Calculated properties

FePd2Cu (space group I4/mmm) (spins up-down-up-down) was studied in LDA, where its net magnetization equals 0.00 Bohr magnetons per atom.
Within HSE06, MgBeZn2S4 (space group I-42m) is found to have an enthalpy of formation of -1.13 eV per atom.
SrNiSeO6 (space group #149) was studied in MACE-MPA-0+D3(BJ) (machine-learned potential), where its polycrystalline shear modulus in the Voigt-Reuss-Hill approximation equals 47.48 GPa, its Young's modulus (Voigt–Reuss–Hill average) equals 124.7 GPa, its c11 equals 227.3 GPa, its c12 equals 100.1 GPa, its c13 equals 60.44 GPa and its c33 equals 145.8 GPa.
Within r2SCAN, LaCdIn2Al4 (space group #123) (-1.5% [110] uniaxial strain) is found to have a mean atomic volume of 23.1 Å³ per atom.
Within PET-MAD-S 1.6 (machine-learned potential), MgCu2O3 (space group Pmmn) (+4.5% shear strain between [001] and [010]) is found to have a strain energy of 2.446 meV per atom and a shear stress of 1.749 GPa.
Within MACE-MPA-0 (machine-learned potential), Ba2Mg4CoPt (space group Pm) is found to have a mean atomic volume of 26.9 Å³ per atom.
ZnHgSSe (space group P2/m) was studied in MS0, where its mean atomic volume equals 20.1 Å³ per atom.
CaSnO3 (space group R-3) was studied in AK13, where its theoretical E_gap equals 4.47 eV. In experiments on it, the band gap is 4.4 eV (powder, optical absorption).
Within HSE06, RbMgBiCl6 (space group #149) (at p = 4.5 GPa) is found to have a relative volume change of -18.23 %.
ZrSHCl (space group #160) was studied in HSE06+D3(BJ), where its theoretical Eg (direct) equals 3.162 eV and its directional harmonic mean hole mass ⟨1/mh*⟩⁻¹ equals 0.834 m_0.
Within EAM (force field), Ti2MoCo6Ni3 (space group #160) is found to have a lowest zone-center optical phonon frequency (negative if imaginary) of 81.38 cm-1.
LaMnSiN (space group #129) (-2.4% [001] uniaxial strain) was studied in LDA, where its DOS near EF (about ±0.2 eV) equals 0.422 states/eV per atom, its spin polarisation near the Fermi level equals 28.15 %, its max. atomic spin moment ms equals 1.231 μB, its magnetocrystalline anisotropy energy (MAE, easy axis positive) equals 0.031 meV per atom, its magnetocrystalline anisotropy energy density (positive for an easy axis) equals 0.342 MJ/m³ and its element-resolved orbital moment for the most magnetic element equals 0.038 μB.
Within r2SCAN+D3(BJ), SbICl6 (space group #113) (remark: doubtful) is found to have a directional harmonic mean hole mass ⟨1/mh*⟩⁻¹ of 4.730 m_0.
Within r2SCAN, Cr3Mg4Al4 (space group #8) is found to have a theoretical E_gap of 0.00 eV.
Within TM, Co2NiGa (space group #123) (parallel spins) is found to have a DOS near EF (about ±0.4 eV) of 0.971 states/eV per atom, a spin polarisation near the Fermi level of -67.55 % and a max. atomic spin moment ms of 1.510 μB.
Ti4Cu3 (space group #139) was studied in PBEsol, where its DOS near EF (about ±0.2 eV) equals 0.617 states/eV per atom.
Within MACE-MPA-0 (machine-learned potential), W3Hf2Ta3C8 (space group #10) (remark: without LO-TO splitting) is found to have a top zone-centre optical mode of 651 cm-1.
Ta5WRu6 (space group #71) was studied in HSE06, where its enthalpy of formation equals -0.50 eV per atom.
Mo4Ir3Ni3 (space group #156) was studied in optPBE-vdW, where its DOS near EF (about ±0.2 eV) equals 1.243 states/eV per atom, its spin polarisation near the Fermi level equals -2.36 % and its max. atomic spin moment ms equals 0.185 μB.
Within PBEsol, Pb2H3I (space group P-3m1) (remark: without LO-TO splitting) is found to have a top zone-centre optical mode of 780 cm-1.
Within vdW-DF, ZrGeO4 (space group #88) (+4.5% shear deformation between [100] and [001]) (remark: doubtful) is found to have a directional harmonic mean hole mass ⟨1/mh*⟩⁻¹ of 1.490 m_0.
Within AM05, MgNi6As4 (space group P-6m2) (remark: doubtful: it includes the strain energy of another functional's geometry) is found to have an enthalpy of formation of -0.29 eV per atom.
PdAgSb4 (space group #123) was studied in r2SCAN, where its cell parameter a equals 4.742 Å, its cell parameter along the c axis equals 6.764 Å, its density equals 7.657 g cm⁻³ and its average distance from each atom to its closest neighbor equals 2.876 Å.
Within PET-MAD-S 1.6 (machine-learned potential), Sb4SeTe5 (space group #44) (at p = 3 GPa) is found to have a mean atomic volume of 29.3 Å³ per atom.